Calculated properties

orthorhombic Nb3TiN3 (space group No. 71); r2SCAN meta-GGA; enthalpy of formation: -1.25 eV/atom
trigonal Zr2Ni4GaSb (space group No. 164), +1% uniaxial strain parallel to [1-100]; HSE06 hybrid DFT; density of electronic states g(E) within roughly 0.2 eV on either side of the Fermi level: 0.411 states/eV per atom; strain energy per atom: 0.888 meV/atom; uniaxial stress (+ tensile, − compressive): 1.900 GPa
Co3Mo (space group P63/mmc), on the lattice of Co3Ni; DFT (PBEsol); density of electronic states g(E) within roughly 0.2 eV on either side of the Fermi level: 0.933 states/eV per atom; spin polarization near the Fermi level: 3.21 %; largest single-site spin moment (m_max): 0.146 Bohr magnetons
MoSiC2 (space group R3m); SevenNet-0 (machine-learned potential); volume: 11.5 Å³/atom
orthorhombic Ag2AsOF5 (space group No. 44); r2SCAN meta-GGA; CBM effective mass: 0.53 m0
rhombohedral Mn2Fe3Pt3 (space group No. 166), in the unit cell of Mn2Fe3Co3; r2SCAN meta-GGA; net magnetic moment μ: 2.07 μ_B/atom
tetragonal LaNiSi (space group No. 109), in the unit cell of SmNiSi; HSE06 hybrid DFT; calculated band-gap energy: 0.00 eV; vs experimental value: unstrained LaNiSi (I41md): band gap 0 eV (a metal, no gap)
monoclinic Sn4Ge2S3Te3 (space group No. 10); r2SCAN meta-GGA; enthalpy of formation: -0.15 eV/atom
orthorhombic ordered Ga0.5Al0.5P0.5As0.5 (space group No. 25), +2.25% biaxial strain parallel to (100); DFT (PBEsol); distance from Ga to its farthest first-shell neighbor: 2.476 angstrom; strain perpendicular to the (100) plane: -1.200 %
tetragonal nickel germanide (space group No. 139); MACE-MPA-0 (machine-learned potential); energy relative to the P213 phase: 12.25 meV/atom
trigonal ordered Na0.5Li0.5ScS2 (space group No. 156), -3% biaxial strain parallel to (0001); HSE06 hybrid DFT; volume: 18.4 Å³/atom
cubic manganese hexafluorotitanate (space group No. 225), biaxially strained by -1.5% in the (111) plane, cell otherwise fixed; DFT (PBEsol); mean nearest-neighbour (NN) spacing: 1.889 angstrom; shortest Mn–neighbor distance in the first coordination shell: 2.046 angstrom; distance from Mn to its farthest first-shell neighbor: 2.046 angstrom
orthorhombic BaSr3O3 (space group No. 46); vdW-DF3-opt2 (remark: doubtful); CBM effective mass: 0.30 m0
orthorhombic scandium oxide (space group No. 61), +3.6% biaxial strain parallel to (100); DFT (PBEsol); reciprocal of the direction-averaged inverse hole effective mass: 1.325 m0; mean in-plane stress σ∥ (positive = tensile): 9.675 GPa
Y3Pd2Al7 (space group R-3m), +1% uniaxial strain along [0001]; DFT (PBEsol); density of electronic states g(E) within roughly 0.4 eV on either side of the Fermi level: 0.488 states/eV per atom; strain energy per atom: 0.844 meV/atom; uniaxial stress (+ tensile, − compressive): 1.636 GPa
trigonal Ga5InP4Sb2 (space group No. 156); PET-OMAD-S (machine-learned potential); volume: 23.6 Å³/atom
monoclinic C26H16O2 (space group No. 14), pressure: 0.5 GPa; HSE06+D3; calculated minimum direct band gap: 2.569 eV
tetragonal TiNbPd8 (space group No. 83), pressure: 6 GPa; HISS; density of electronic states g(E) within roughly 0.2 eV on either side of the Fermi level: 0.582 states/eV per atom
trigonal ordered Cs0.5Rb0.5MgSb0.5P0.5 (space group No. 164); PET-OMat-S (machine-learned potential); enthalpy of formation: -0.42 eV/atom
anti-CdCl2-type cesium oxide, -1.5% biaxial strain parallel to (0001); DFT (PBEsol); cell length a: 4.063 angstrom; density: 4.675 g/cm^3; mean nearest-neighbour (NN) spacing: 2.804 angstrom; shortest O–neighbor distance in the first coordination shell: 2.804 angstrom; distance from O to its farthest first-shell neighbor: 2.804 angstrom; vs experimental value: unstrained Cs2O (R-3m): a = 4.256, c = 18.99 Å (X-ray powder diffraction), density 4.65 g/cm³
tetragonal ordered ZrSi0.5Ge0.5O4 (space group No. 119); SCAN+rVV10; optical absorption threshold at 10 per micron: 5.585 eV; optical reflectivity at a wavelength of 589 nm: 11.53 %; index of refraction at 589 nm: 2.028; imaginary refractive index (589 nm): 0.000; index of refraction at 193 nm: 2.671; imaginary refractive index (193 nm): 0.829
BaCuCrAs2 (space group I-4m2), spins parallel; DFT (PBEsol); volume: 20.8 Å³/atom
rhombohedral Zn2LaBiO6 (space group No. 148); HSE06 hybrid DFT; cell length a: 5.421 angstrom; lattice constant c: 16.75 angstrom; density: 6.713 g/cm^3; mean nearest-neighbour (NN) spacing: 2.052 angstrom; shortest La–neighbor distance in the first coordination shell: 2.426 angstrom; distance from La to its farthest first-shell neighbor: 2.426 angstrom
trigonal Co2AlSi2 (space group No. 164), -3% biaxial strain parallel to (0001); HSE06 hybrid DFT; density of electronic states g(E) within roughly 0.2 eV on either side of the Fermi level: 0.188 states/eV per atom
triclinic Ag2AlFeCl6I2 (space group No. 1), spin-unpolarized; PBEsol+U (remark: doubtful: it includes the strain energy of another functional's geometry); energy difference E − E(FM start): 3229 meV per Fe atom
CsMg2Cd2As3 (space group Pmmm); TASK; calculated minimum direct band gap: 1.727 eV
Fe3Co4 (space group R3); MACE-MPA-0 (machine-learned potential) (remark: without LO-TO splitting); ω_max(Γ): 218 cm-1
monoclinic ScAg3As2O8 (space group No. 12), +1.6% biaxial strain parallel to (100); r2SCAN meta-GGA (remark: doubtful); reciprocal of the direction-averaged inverse hole effective mass: 3.640 m0
monoclinic Cu2Fe2TeO6 (space group No. 12); r2SCAN meta-GGA; density: 5.960 g/cm^3; mean nearest-neighbour (NN) spacing: 2.040 angstrom; cell length a: 5.591 angstrom; cell parameter along the b axis: 8.854 angstrom; lattice constant c: 5.648 angstrom; ∠(a, c) of the conventional cell: 112.9 deg
triclinic In4ZrTe4 (space group No. 2), +2% strain along the [001] axis, no transverse cell relaxation; r2SCAN meta-GGA; calculated minimum direct band gap: 0.262 eV
tetragonal NbRhNi2 (space group No. 123); r2SCAN meta-GGA; elastic-constant Debye temperature TD: 482.7 K
orthorhombic V2RuPt (space group No. 65); r2SCAN meta-GGA; density of electronic states g(E) within roughly 0.4 eV on either side of the Fermi level: 0.753 states/eV per atom